Computed values

revTPSS run on Ba3 S2 Se1 in P-3m1 finished: computed band gap = 2.12 eV
HSE06 run on Ag1 Pd1 Y2 in P4/mmm, (110) biaxial strain, ε = -2% (remark: without LO-TO splitting) finished: highest optical phonon frequency at Γ = 179 cm-1
HSE12s run on L21 MnNi2Ga finished: electronic density of states near the Fermi level (within about 0.2 eV) = 0.126 states/eV per atom, electron spin polarization in an energy window around E_F = 65.42 %, largest single-site spin moment (m_max) = 4.252 Bohr magnetons [experiment: ordered moment 2.74 μB (L2_1, for Mn, extrapolated to 0 K, polarised neutron scattering)]
PBEsol run on Ga2 Se3 in Pbcn finished: electronic density of states near the Fermi level (within about 0.4 eV) = 0.294 states/eV per atom
AFQMC run on B1 Ga2 N1 P2 in Cm finished: E_coh = 4.363 eV per atom
r2SCAN run on Ge1 Li2 N2 O2 Zr1 in Pmm2 finished: conduction-band effective mass = 0.33 m0
PET-OMAD-S (machine-learned potential) run on Rh10 Sc1 Zr1 in C2/m, -2.25% strain along [100], no Poisson relaxation (remark: without LO-TO splitting) finished: highest optical phonon frequency at Γ = 271 cm-1
r2SCAN run on Cu1 Ge1 Hf1 in P-6m2 finished: theoretical density = 11.00 g/cm³, average distance from each atom to its closest neighbor = 2.531 Å, unit-cell parameter a = 4.086 Å, cell length c = 3.286 Å, mean distance between the germanium site and the 3 closest atoms = 2.359 Å
PBEsol run on As1 Au1 In2 Te2 in I-4m2 finished: lowest optical phonon frequency at Γ (imaginary shown as negative) = 21.46 cm-1
MACE-MPA-0 (machine-learned potential) run on Ag3 Ni2 Ti3 in P-62m finished: modulus of rigidity (Hill average) = 37.73 GPa, isotropic Young's modulus in the Voigt–Reuss–Hill (VRH) scheme = 101.9 GPa, c11 = 180.0 GPa, c12 = 85.48 GPa, c13 = 87.56 GPa, c33 = 145.5 GPa
PET-OMat-S (machine-learned potential) run on YCoAl2 in Cmcm, +1.5% uniaxial strain along [100], other dimensions held (remark: without LO-TO splitting) finished: highest optical phonon frequency at Γ = 331 cm-1
PBEsol+D3(BJ)+SOC run on CsZnP in P-6m2 finished: hole effective mass m_h* harmonically averaged over directions = 0.237 m0
rVV10 run on Cu1 O2 S1 Si1 in Pmc2_1, at p = 2 GPa (remark: doubtful: the k-mesh, or the interpolation on it, may be too coarse) finished: largest single-site spin moment (m_max) = 0.231 Bohr magnetons
PBEsol run on Ba2 Cd1 Mg1 Se6 Zn2 in C2/m finished: lowest optical phonon frequency at Γ (imaginary shown as negative) = 37.74 cm-1, ε_∞ (isotropic average) = 7.097, static refractive index n(0) averaged over directions = 2.664
PBEsol run on Mo4 Nb1 Ta1 in Cmmm, +4.5% shear, axes [100] and [001] (remark: without LO-TO splitting) finished: highest optical phonon frequency at Γ = 268 cm-1
PET-OMAD-S (machine-learned potential) run on SrTaP2O8 in C2/m finished: lowest optical phonon frequency at Γ (imaginary shown as negative) = 49.73 cm-1
HSE06 run on full-Heusler HfPd2In finished: electronic density of states near the Fermi level (within about 0.2 eV) = 0.458 states/eV per atom, average band velocity magnitude at E_F = 5.721 10⁵ m/s
PET-OMAD-S (machine-learned potential) run on Nb1 Ta3 W4 in P4/mmm (remark: without LO-TO splitting) finished: highest optical phonon frequency at Γ = 225 cm-1
PET-OMat-S (machine-learned potential) run on Cd3 Sn1 Te4 in I-42m (remark: doubtful: the cell is unstable against strain in DFT) finished: K_0 = 32 GPa
OFR2 run on Cs1 F6 Rb1 Se1 in P3m1 finished: volume per atom = 17.3 Å³ per atom
PBEsol run on Au1 In3 Ni2 in Cmmm finished: polycrystalline longitudinal sound velocity = 4.172 km s⁻¹, S-wave velocity of the polycrystalline material = 2.133 km s⁻¹, Debye temperature Θ_D from the average sound velocity = 269.5 K
HSE06 run on Ca1 Mn2 O5 in Pmmn finished: magnetization M = 0.00 μ_B/atom
PBEsol run on Mg2 Sn3 in R-3m, cell parameters taken from Mg2In3 finished: average distance from each atom to its closest neighbor = 3.049 Å, mean distance between the tin site and the 12 closest atoms = 3.233 Å
r2SCAN+D3(BJ)-ATM run on Ag1 Ca1 Te3 Y1 in Cmcm (remark: doubtful) finished: static k value = 18.9
r2SCAN+D3(BJ) run on Hf1 S2 Te2 Zr1 in Cm, (100) plane strained biaxially by +2%, remaining dimensions unchanged finished: average distance from each atom to its closest neighbor = 2.667 Å, minimum distance from S to its nearest neighbors = 2.525 Å, maximum distance from S to its first-shell neighbors = 2.577 Å
LDA run on Al1 Nb1 O6 Sr2 in Fm-3m, (111) biaxial strain, ε = +3% finished: computed E_g (direct) = 2.807 eV
PBEsol run on Ru3 Ta2 Zr1 in P4/mmm finished: c-axis resistivity–mean free path product = 7.494 10⁻¹⁶ Ω m²
PET-OMAD-S (machine-learned potential) run on SiO2 in C2221, at 4 GPa (remark: without LO-TO splitting) finished: highest optical phonon frequency at Γ = 1248 cm-1 [experiment: SiO2 (P42/mnm) at ambient pressure: highest zone-centre phonon 966.2 cm⁻¹ (Raman)]
HSE06 run on Ba1 O9 Sr2 Ti3 in P4/mmm, cell parameters taken from BaSr2Hf3O9 finished: computed E_g (direct) = 3.188 eV
mBEEF run on Ba2 Hf1 Se4 in I4/mmm, (001) plane strained biaxially by +1.5%, remaining dimensions unchanged finished: computed band gap = 0.92 eV
PET-OMAD-S (machine-learned potential) run on As2 Ba1 Cu4 in Cmmm, (100) biaxial strain, ε = +1.2% finished: volume per atom = 18.2 Å³ per atom [experiment: unstrained As2 Ba1 Cu4 (R-3m): volume 18.09 Å³/atom (diffraction)]
PBEsol run on LaYIrPd in F-43m finished: Debye temperature Θ_D from the average sound velocity = 204.3 K